Simulation summary

NiWP (#189)
functional: DFT-PBEsol
atomic volume: 12.1 Å^3/atom

ScSiSe3 (#162)
functional: SCAN+rVV10
atomic volume: 24.5 Å^3/atom

FeNaO3 (#148)
functional: DFT (r2SCAN)
atomic volume: 10.9 Å^3/atom

Cr2V2C3 (#12), +0.5% equibiaxial strain in (001)
functional: DFT (r2SCAN)
atomic volume: 9.8 Å^3/atom

Nb7Pt (R-3m)
functional: SevenNet-l3i5 (machine-learned potential)
atomic volume: 18.1 Å^3/atom

C14H6Br2O2 (#2), under 2 GPa
functional: HSE06+D3(BJ)
atomic volume: 10.4 Å^3/atom
measured: C14H6Br2O2 (P-1) at ambient pressure: volume 11.91 Å³/atom (100 K, diffraction)

VNbY2O8 (#119)
functional: MACE-MPA-0 (machine-learned potential)
atomic volume: 14.5 Å^3/atom

SnSi7C2 (Cm), +1.6% biaxial strain in the (001) plane
functional: DFT-PBEsol
atomic volume: 17.2 Å^3/atom